DFT results

gamma-Si3N4 (Fd-3m) by r2SCAN -> calculated energy gap 3.96 eV; vs experimental value: band gap = 4.8 eV (cubic spinel, powder, soft X-ray absorption and emission spectroscopy)
RuFeAl2 (P4/mmm), at 6 GPa by PBE -> mean atomic volume 12.5 Å³/atom
Ta₂NiP₂ (P6₃/mmc) by PBE -> magnetic moment per atom 0.00 Bohr magnetons per atom
NbNiSi (F-43m), at 3 GPa by LDA -> density of states within about 0.2 eV of the Fermi energy 0.882 states/eV per atom, mean magnitude of the group velocity on the Fermi surface 3.283 10⁵ m/s
ordered GaP₀.₆As₀.₄ (R3m) by PET-OMat-S (machine-learned potential) -> mean atomic volume 22.0 Å³/atom
hcp iridium (P6₃/mmc) by MACE-MPA-0 (machine-learned potential) -> lowest zone-center optical phonon frequency (negative if imaginary) 99.85 cm⁻¹
boron nitride (P-6m2) by PBEsol (remark: doubtful: it includes the strain energy of another functional's geometry) -> ΔE relative to P63/mmc -1.36 meV atom⁻¹
LiCuBr₂ (P-4m2), -1.5% biaxial strain in the (001) plane by PBE+D3(BJ) -> strain energy per atom 0.829 meV atom⁻¹, average in-plane stress (tensile positive) -0.412 GPa
AlN (P-6m2) by PET-MAD-S 1.6 (machine-learned potential) -> ΔE relative to the ZB phase 742.9 meV atom⁻¹
Hg3Zn5Se8 (Pm), -1% biaxial strain in the (001) plane by PET-MAD-S 1.6 (machine-learned potential) -> strain energy per atom 1.517 meV atom⁻¹, average in-plane stress (tensile positive) -0.972 GPa
HfMoSi₂C₄ (P3m1), -2% biaxial strain in the (0001) plane by r2SCAN -> mean atomic volume 12.0 Å³/atom
Ga7P4Sb3 (Cm) by PW91 (remark: doubtful: it includes the strain energy of another functional's geometry) -> formation enthalpy -0.26 eV per atom
romarchite (tin monoxide) by PBE+D3(BJ) -> mean atomic volume 17.5 Å³/atom; vs experimental value: volume = 17.46 Å³/atom (diffraction)
Sn2ZrNbO6 (R3m) by PBEsol -> formation enthalpy -2.22 eV per atom
ordered Ge₀.₂₅Si₀.₇₅ (R3m), +1.5% biaxial strain in the (0001) plane, other dimensions held by PBEsol -> average nearest-neighbor distance 2.382 Å, distance from silicon to the closest atom in its first coordination shell 2.360 Å, largest Si–ligand distance in the first coordination shell 2.415 Å
HfZrGe2O8 (Pmmm), +2% biaxial strain in the (001) plane by PBE -> a 3.154 Å, b-axis lattice constant 6.801 Å, lattice parameter c 6.671 Å, crystallographic density Dx 6.302 g/cc, average nearest-neighbor distance 2.016 Å, distance from hafnium to the closest atom in its first coordination shell 2.036 Å
ordered InP₀.₅As₀.₅ (P-4m2) by PET-OMAD-S (machine-learned potential) -> mean atomic volume 26.8 Å³/atom
GaAl₅As₆ (Pmm2), -1.5% biaxial strain in the (001) plane by PBE -> mean atomic volume 23.2 Å³/atom
GeSc₂Te₄, isolated sheet, +1.6% uniaxial strain along a shortest lattice vector by WC -> electron affinity (EA) 4.57 eV
Ba₃ZrHf₂O₉ (P4/mmm) by revPBE -> calculated energy gap 3.38 eV
ordered Ge₀.₅Si₀.₅O₂ (C222₁), +2% uniaxial strain along [001] by PBEsol -> mean atomic volume 14.9 Å³/atom
PbCdSeTe (R3m) by PBE -> calculated energy gap 0.15 eV
AlRuO3 (Pm-3m) by MACE-MPA-0 (machine-learned potential) (remark: not the ground state) -> mean atomic volume 9.8 Å³/atom
TiTaCAl (R3m), +3% uniaxial strain along [11-20], other dimensions held by PBE -> density of states within about 0.2 eV of the Fermi energy 0.371 states/eV per atom, mean magnitude of the group velocity on the Fermi surface 3.375 10⁵ m/s, strain energy per atom 12.36 meV atom⁻¹, σ (uniaxial, tension positive) 8.700 GPa
ordered Sc₀.₅In₀.₅N (R-3m) by PBEsol -> ε(0) 42.6
ordered Si₀.₅Ge₀.₅ (Pmma) by B3LYP -> calculated direct band gap 1.859 eV
Ga3AlN2P2 (Cm) by PET-MAD-S 1.6 (machine-learned potential) (remark: without LO-TO splitting) -> highest Γ-point phonon frequency 690 cm⁻¹
HfGeO4 (P-4m2), at 8 GPa by PBE0@PBE -> calculated energy gap 3.30 eV
sarcopside-type Ni₃P₂O₈ (P2₁/c), +2% uniaxial strain along [010] by PBEsol -> largest Ni–ligand distance in the first coordination shell 2.154 Å, mean transverse normal strain -0.558 %
Pb2HfSnO6 (P4/mmm) by PBEsol -> mean atomic volume 13.7 Å³/atom
MgGeO₂ (P4/nmm) by LDA -> harmonic mean of the directional hole effective masses 1.163 mₑ
GdCoAgB₂ (I-4m2) by PBEsol -> crystallographic density Dx 9.166 g/cc, average nearest-neighbor distance 2.186 Å, a 3.713 Å, lattice parameter c 9.083 Å, average distance from the Gd site to its 16 nearest neighbors 2.851 Å